First-principles data

* InGaAl2Sb4 (No. 115), P = 2 GPa: PET-OMAD-S+D3(BJ) (machine-learned potential) V/N 28.2 Å³ per atom
* IrRu3 (No. 65): DFT (LDA) V/N 13.3 Å³ per atom
* ScHfN (No. 187): MS1 V/N 15.4 Å³ per atom
* TaTi2Mo9 (No. 71): DFT-PBEsol V/N 15.4 Å³ per atom
* Ta10MoW (C2/m): r2SCAN+D3(BJ)-ATM+SOC V/N 17.5 Å³ per atom
* HfV2SiC4 (No. 156): hybrid DFT (HSE06) V/N 12.1 Å³ per atom
* boron subphosphide (No. 166), P = 10 GPa: PET-MAD-S 1.6 (machine-learned potential) V/N 8.3 Å³ per atom
* Au2AgZn (P4/mmm): DFT-PBEsol V/N 16.0 Å³ per atom
* AlGaN2 (No. 160), ε_biax = -1.6% in the (0001) plane: PET-OMAD-S+D3(BJ) (machine-learned potential) V/N 10.5 Å³ per atom
* NiWF6 (No. 148): DFT (r2SCAN) V/N 12.7 Å³ per atom
* zinc-blende GaN (F-43m), -1.5% uniaxial strain along [111]: DFT (r2SCAN) V/N 11.3 Å³ per atom [experiment: unstrained GaN (P63mc): volume 11.52 Å³/atom (diffraction)]
* gamma-Nb4N3 (I4/mmm): DFT-PBEsol V/N 11.7 Å³ per atom
* CsRbBr2F2 (No. 107): DFT (r2SCAN) V/N 29.0 Å³ per atom
* HfZr3CN2 (Imm2): DFT-PBEsol V/N 13.7 Å³ per atom
* Al2HfZn3 (No. 123): DFT (LDA) V/N 15.0 Å³ per atom
* CdMg2ZnSeTe3 (No. 38): PET-MAD-S 1.6 (machine-learned potential) V/N 31.0 Å³ per atom
* Hg3Ga3TeSe2I3 (P31m): PBEsol+D4 V/N 29.1 Å³ per atom
* Ba2Ag5LaSe5S (Cm), +1% biaxial strain in the (010) plane: DFT-PBEsol V/N 25.1 Å³ per atom
* TiNb2Al9 (No. 69), P = 2.5 GPa: PET-OMat-S (machine-learned potential) V/N 15.6 Å³ per atom
* TaNb5As2P4 (No. 1): PET-MAD-S 1.6 (machine-learned potential) V/N 16.5 Å³ per atom
* VCr3 (No. 71): DFT (r2SCAN) V/N 11.7 Å³ per atom
* RbCO3 (No. 167), ε_biax = -3.6% in the (11-20) plane: DFT-PBEsol V/N 19.3 Å³ per atom [experiment: unstrained RbCO3 (P21/c): volume 15.37 Å³/atom (diffraction)]
* PtNi2Si4 (No. 166), P = 3 GPa: GFN1-xTB (tight binding) V/N 14.8 Å³ per atom
* Ta4Mo3 (No. 139): MACE-MPA-0 (machine-learned potential) V/N 17.0 Å³ per atom
* Ag2CaO4 (No. 88): PET-OMat-S+D3(BJ) (machine-learned potential) V/N 12.7 Å³ per atom
* Pb2MgSSe2 (Imm2): optB88-vdW V/N 26.3 Å³ per atom
* Mo6B3C (No. 38), ε_biax = -1.5% in the (001) plane: r2SCAN+D3(BJ)-ATM+SOC V/N 11.1 Å³ per atom
* AgCNS (No. 58): MACE-MPA-0 (machine-learned potential) V/N 21.7 Å³ per atom [experiment: volume 20.16 Å³/atom (diffraction)]
* Sc2GeS4 (R-3m): HSE06+D3(BJ) V/N 21.4 Å³ per atom
* CsLiS (P-6m2): DFT (LDA) V/N 25.5 Å³ per atom
* Y5InN6 (P2/m): PET-MAD-S 1.6 (machine-learned potential) V/N 14.4 Å³ per atom
* Y2Rh4Ga3BC2 (Amm2): DFT-PBEsol V/N 15.6 Å³ per atom